First-principles data

Compound & Space group & Theory & Result & measured \\
\hline
Mn3TeO6 & R-3 & r2SCAN & volume 12 A^3/atom & volume = 12.11 Å³/atom (293 K, diffraction) \\
La3AlTe6 & Cmc21 & Boltzmann equation in r2SCAN & ratio of coherence conductivity κc to total lattice thermal conductivity κL at room temperature (BTE with the r2SCAN functional) 9.00 %; max-to-min anisotropy ratio of the phonon thermal conductivity at room temperature from r²SCAN BTE calculations 1.25; lattice contribution to the thermal conductivity along the least conducting axis at room temperature, calculated by solving the BTE with the r²SCAN functional 1.20 W/m-K; mode-averaged phonon linewidth normalized by frequency at room temperature with the r2SCAN meta-GGA 1.3 %; BTE-calculated mean phonon thermal conductivity κph at room temperature using the r²SCAN functional 1.40 W/m-K & - \\
Ti8O13 & C2/m & r2SCAN & G 81 GPa; E 213 GPa & - \\
Zn4B6O12Se & I-43m & HSE06 & calculated smallest direct band-gap energy Eg,dir 6.20 eV & band gap = 4.42 eV (optical) \\
CdRh2O4 & Fd-3m & r2SCAN & maximum directional lattice thermal conductivity at room temperature from the Boltzmann transport equation with r2SCAN 25.03 W/m-K & - \\
Ni2BiTe & P-6m2 & r2SCAN+rVV10 & G 43 GPa; E 115 GPa & - \\
CaAcHg2 & Fm-3m & r2SCAN+rVV10 & G 20 GPa; E 53 GPa & - \\
DyCu4Zn2 & I4/mmm & r2SCAN & incompressibility 116 GPa & - \\
Ca2VWO6 & P21/c & r2SCAN & heat of formation -2.9 eV/atom & - \\
Y2CTe & P6_3/mmc & r2SCAN & cutoff MFP giving half of the total lattice thermal conductivity at room temperature by the BTE with the r2SCAN meta-GGA 16.2 nm; r2SCAN BTE 4ph share of heat-carrying phonon scattering at room temperature 6.6 % & - \\
SrAl4 & I4/mmm & r2SCAN & net magnetization 0.0 μB per atom & - \\
ScAlB3 & Cmcm & r2SCAN & calculated density 3.50 g/cm3; decomposition energy ΔEd (compound minus competing phases) 30 meV atom⁻¹; cohesive energy (E_coh) 5.83 eV/atom; DOS at the Fermi level 0.21 per eV per atom & - \\